Computed values

MnP-type nickel monosilicide (Pnma), biaxial ε∥ = +2%, (100) plane; HSE03; DOS near EF (about ±0.2 eV): 0.223 states/eV per atom; average in-plane stress (tensile positive): 3.994 GPa
BaSr2Zn (P4mm); PET-OMAD-S (machine-learned potential); second-order elastic constant C44: 11.29 GPa; Voigt-Reuss-Hill Poisson ratio ν_VRH: 0.205; polycrystalline P-wave velocity: 2.763 km/s; shear sound speed (polycrystalline): 1.683 km/s; elastic Debye temperature θD: 160.1 K
Pb6SiO8 (F-43m); DFT-r2SCAN (remark: without LO-TO splitting); top zone-centre optical mode: 828 cm⁻¹
phosphorus (R-3m), pressure: 2 GPa; DD-r2SCANH; calculated VBM–CBM gap: 2.70 eV; vs measured: P (black phosphorus (orthorhombic), Cmce) at ambient pressure: band gap = 0.33 eV (4.4 K, scanning tunneling spectroscopy)
B2AsSb (R3m); MACE-MPA-0 (machine-learned potential); lowest zone-center optical phonon frequency (negative if imaginary): 74.02 cm⁻¹
rhodium aluminide (P213); r2SCAN+SOC; volume per atom: 13.7 Å³/atom
Ti3Mo (Immm); AM05; volume per atom: 16.0 Å³/atom
Al4P2AsSb (P-4m2); DFT-r2SCAN; volume per atom: 23.1 Å³/atom
Co3Si2 (R-3m); DFT-r2SCAN; DOS near EF (about ±0.2 eV): 0.609 states/eV per atom; DOS spin polarization near EF: -57.48 %; max. atomic spin moment ms: 0.610 Bohr magnetons
Cd2InPN4 (Pmn21); DFT-PBEsol; bulk modulus B: 152 GPa
rubidium hexafluorobromate (R-3m), biaxial ε∥ = +1.5%, (10-10) plane; PET-OMat-S (machine-learned potential); lowest zone-center optical phonon frequency (negative if imaginary): -64.70 cm⁻¹
CsZnP (P63/mmc); r2SCAN-L; calculated VBM–CBM gap: 0.71 eV
MgCd2ZnSe4 (R3m), on the lattice of MgCd2ZnS4; DFT-PBEsol; calculated Eg^dir: 1.137 eV
CaP4 (P21/c); OFR2; calculated Eg^dir: 1.067 eV
IrSbAs (P21/c); DFT-PBEsol; elastic Debye temperature θD: 355.5 K
beta-MoGe2 (I4/mmm), +1.5% shear strain between [001] and [100]; rVV10; DOS near EF (about ±0.2 eV): 0.305 states/eV per atom; Fermi velocity averaged over the Fermi surface: 3.718 10⁵ m/s; ΔE vs. the undeformed cell: 1.375 meV per atom; τ: 1.862 GPa
silicon carbide (I212121), biaxial ε∥ = +1%, (001) plane; PET-OMAD-S (machine-learned potential); volume per atom: 11.1 Å³/atom; vs measured: unstrained SiC (R3m): volume = 10.35 Å³/atom (diffraction)
Cu6AuAl (P-6m2); DFT-PBEsol (remark: without LO-TO splitting); top zone-centre optical mode: 279 cm⁻¹
CoPdSi4 (R-3m); DFT-r2SCAN; 300 K lattice-scattering resistivity in the basal plane: 10.77 uOhm cm; phonon contribution to the c-axis resistivity at 300 K: 17.23 uOhm cm; λ: 0.277; electronic mean free path ℓ at 300 K: 15.66 nm
Ti8Mo2NiPt (I4/mmm), biaxial ε∥ = -0.75%, (100) plane; PBEsol+DMFT; largest screened d-shell local moment in the paramagnetic phase: 0.172 Bohr magnetons; largest instantaneous d-shell magnetic moment: 1.754 Bohr magnetons; quasiparticle mass renormalization: 1.182
Cs4Rb2OTe2 (C2/m); DFT-PBEsol; conduction-band effective mass: 0.28 m_0
In4SnSb (P4/mmm); PET-OMat-S (machine-learned potential); second-order elastic constant C11: 36.65 GPa; second-order elastic constant C12: 40.84 GPa; second-order elastic constant C13: 29.68 GPa; second-order elastic constant C33: 34.11 GPa; second-order elastic constant C44: 3.10 GPa
Zr2VRh (P4/mmm), on the lattice of Ta2VRh; DFT-HSE06; DOS near EF (about ±0.2 eV): 0.802 states/eV per atom; Fermi velocity averaged over the Fermi surface: 4.173 10⁵ m/s
ordered Mg0.5Cd0.5O (Pmmn); DFT-PBEsol; bulk modulus B: 150 GPa